MACE-MPA-0+D3(BJ) (machine-learned potential) gives ZnO (zinc oxide) (space group F-43m) (-3% [111] uniaxial strain) a volume per atom of 12.0 Å³ per atom. In experiments on unstrained ZnO (P63mc), the volume is 11.90 Å³/atom (293 K, diffraction).
PBE gives InAl2P2Sb (space group I-4m2) a volume per atom of 25.7 Å³ per atom.
MS2 predicts that ceria (CeO2) (at 4 GPa) has a volume per atom of 13.0 Å³ per atom. In the lab, CeO2 (Fm-3m) at ambient pressure shows a volume of 13.19 Å³/atom (295 K, diffraction).
PBEsol gives Pt2Al3 (space group P-3m1) a volume per atom of 15.9 Å³ per atom.
PBEsol predicts that ScYAl2N4 (space group P4mm) has a volume per atom of 10.9 Å³ per atom.
r²SCAN predicts that cubic K3Sb (space group Fm-3m) has a volume per atom of 37.8 Å³ per atom. When K3Sb (Fm-3m) is measured, the volume is 38.29 Å³/atom (diffraction).
LDA gives CaSeO4 (calcium selenate) (space group I4_1/a) a volume per atom of 11.8 Å³ per atom.
PBE gives CaGaSnH (space group P3m1) a volume per atom of 20.7 Å³ per atom. Experiment gives CaGaSnH (P3m1) a volume of 20.68 Å³/atom (diffraction).